HSE06 gives a 2D sheet of trigonal I3Sb (1 layer) an electron affinity (EA) of 3.81 eV.
SevenNet-l3i5 (machine-learned potential) gives substitutional Li on the Cu site in orthorhombic Al4CuW in #67 (1 in 6) a ΔE_sub of 0.50 eV.
PET-OMat-S (machine-learned potential) gives 1T-NiTe2(10-10) in #164 (13.3 Å film) a specific surface energy of 0.42 J/m2.
WC gives Ti in Cmcm a mean density of states in a window of roughly ±0.4 eV centred on EF of 1.263 states/eV per atom.
LDA gives H2FeSO5 in C2/c a lattice parameter along the a axis of 6.665 Å, a b lattice parameter of 7.745 Å and a lattice constant c of 7.337 Å. In the lab, H2FeSO5 (C2/c) shows a = 7.04, b = 7.576, c = 7.745 Å (single crystal, 113 K, single-crystal XRD, on the paper's own axes).
PBEsol predicts that the (11-20) surface of MgCdS2 in P3m1 (8.1 Å film) has an electron affinity (EA) of 3.87 eV.
PBE gives cubic Al16Ir7Ti6 in #225 a heat of formation of -0.76 eV/atom.
r²SCAN predicts that monoclinic ordered NbMoSe0.5S2.5 in #6 has a cell volume per atom of 17.7 A^3/atom.
PBEsol predicts that neutral Li in an interstitial position in sinoite (N2OSi2) (30-atom cell, from the pure elements) has a defect formation enthalpy ΔHf of 1.92 eV.
HSEsol gives monoclinic AsGaIn2P2(010) in #9 (6.2 Å film) an ionization energy of 5.70 eV.
PBEsol gives orthorhombic AsCoNiP in #25 a P–neighbour distance averaged over the 6 closest atoms of 2.322 Å.
r²SCAN gives trigonal Co2NiSi6(11-20) in #164 (7.5 Å film) a calculated bandgap of 0.00 eV.
PBEsol predicts that trigonal F6Li2Zr(10-10) (12.9 Å film) has an average nearest-neighbor distance of 1.971 Å, a distance between the top and bottom atomic planes of the slab of 11.49 Å and a min. internuclear distance of 1.873 Å.
PBE gives monoclinic O3SnZn(100) in #12 (19.0 Å film) an electron affinity (EA) of 5.56 eV.
r²SCAN gives tetragonal ordered PbTe0.5S0.5 in #123 a calculated bandgap of 0.29 eV.
PBEsol gives CoAuSi2 in Pmn21 a mean density of states in a window of roughly ±0.4 eV centred on EF of 0.368 states/eV per atom.
PBEsol predicts that a neutral Sn-on-Ge antisite (next to 1 Ge and 3 Sn) in Sn2GeSi in P3m1 (32-atom cell, from the pure elements) has a defect formation enthalpy ΔHf of 0.25 eV.
LDA predicts that a neutral Al monovacancy in wurtzite AlN (36-atom cell, Al-rich) has a defect formation enthalpy ΔHf of 10.21 eV.
LDA gives β-TaNO in P21/c a calculated direct gap Eg,dir of 2.067 eV. Measurements on it find a smallest direct gap of 2.67 eV (powder, optical).
PET-OMat-S (machine-learned potential) predicts that orthorhombic Pb3SSeTe in #44 (remark: without LO-TO splitting) has a highest Γ-point phonon frequency of 162 cm⁻¹.
PBE gives Al3GaO6 in R3 a cell volume per atom of 9.1 A^3/atom.
PBEsol predicts that substitutional Se on the Br site (site 1 of 2) in trigonal BrCl2Li3 in #156 (25% Se) (remark: doubtful: the moment doesn't fit the electron count, so bands are partly filled on this k-mesh) has a net spin magnetic moment per cell of 0.556 μ_B and a largest single-site spin moment (m_max) of 0.549 μ_B.
PBE+D3(BJ) predicts that a 2D sheet of orthorhombic BrPTi in #59 (2 layers) has a WF of 5.48 eV.
PBE gives tetragonal AsMnW(100) in #129 (7.5 Å film) (remark: doubtful) a specific surface energy of 1.77 J/m2.
LDA predicts that a neutral W monovacancy in orthorhombic Mo2Si6W in #21 (36-atom cell, from the pure elements) (remark: doubtful: it includes the strain energy of another functional's geometry) has a defect formation enthalpy ΔHf of 2.73 eV.
LDA predicts that 4H-CSi(10-10) (5.3 Å film, hydrogen-capped) has an ionization energy of 5.26 eV.
PBE gives tetragonal C2HfTa(110) in #123 (6.8 Å film) a mean density of states in a window of roughly ±0.2 eV centred on EF of 0.267 states/eV per atom.
SevenNet-l3i5 (machine-learned potential) gives rhombohedral Al2GaO6Ti in #146 a Voigt–Reuss–Hill shear modulus of 91.29 GPa, an aggregate Young's modulus Y (VRH) of 240.3 GPa, an elastic modulus C11 of 369.6 GPa, an elastic modulus C12 of 180.0 GPa, an elastic modulus C13 of 133.7 GPa and an elastic modulus C33 of 337.2 GPa.
rev-vdW-DF2 gives a 2D sheet of rhombohedral Bi2MnS4 in #166 (2 layers) a cleavage energy Ecl of 0.29 J/m2.
RPBE predicts that N substituting for O in PtCoO2 in R-3m (12.5% N) (remark: doubtful) has a mean density of states in a window of roughly ±0.4 eV centred on EF of 0.370 states/eV per atom.
r²SCAN predicts that substitutional Ga on the Ge site in rhombohedral GeSb2Se4 in #160 (1 in 4) (remark: doubtful: it includes the strain energy of another functional's geometry) has a ΔE_sub of -0.27 eV.
PBE gives trigonal C6PbSi5 in #156 a lattice parameter along the a axis of 3.197 Å and a lattice constant c of 15.87 Å.